Computed values

Crystal & Symmetry & System & Theory & Volume per atom [A^3/atom] & lab value \\
\hline
GaAlAsP & Pmm2 & - & PET-OMat-S+D3(BJ) (machine-learned potential) & 21.5 & - \\
tetragonal tin tetrafluoride & I4/mmm, tetragonal & - & r2SCAN+D3(BJ) & 12.4 & volume = 13.01 Å³/atom (diffraction) \\
trigonal WZrS$_{3}$Se & P3m1, trigonal & at a pressure of 2 GPa & rev-vdW-DF2 & 19.9 & - \\
tetragonal intermetallic Ru$_{3}$Co$_{2}$Ni & P4/mmm, tetragonal & - & GGA-PBE & 12.5 & - \\
trigonal copper zinc tin oxide Cu$_{2}$ZnSnO$_{4}$ & P-3m1, trigonal & -2.4% equibiaxial strain in (0001) & GGA-PBEsol & 12.7 & - \\
trigonal Sn$_{2}$GeTe$_{3}$ & P-3m1, trigonal & uniaxial [1-100] strain of -1.2% & GGA-PBEsol & 29.2 & - \\
trigonal indium gallium aluminum antimonide InGaAlSb$_{3}$ & P3m1, trigonal & - & GGA-PBE & 32.2 & - \\
Dy2MnP2 & Cmcm & - & GGA-PBE & 19.8 & - \\
tetragonal lead tin selenide PbSnSe$_{2}$ & P4/mmm, tetragonal & - & PW91 & 28.9 & - \\
WMoS4 & P-3m1 & - & DFT-LDA & 16.8 & - \\
alpha-molybdenum diboride & P6/mmm, hexagonal & -1% equibiaxial strain in (0001) & BLYP & 9.1 & unstrained MoB2 (P6/mmm): volume = 8.27 Å³/atom (diffraction) \\
cubic intermetallic WRu$_{3}$ & Pm-3m, cubic & - & GGA-PBEsol & 13.9 & - \\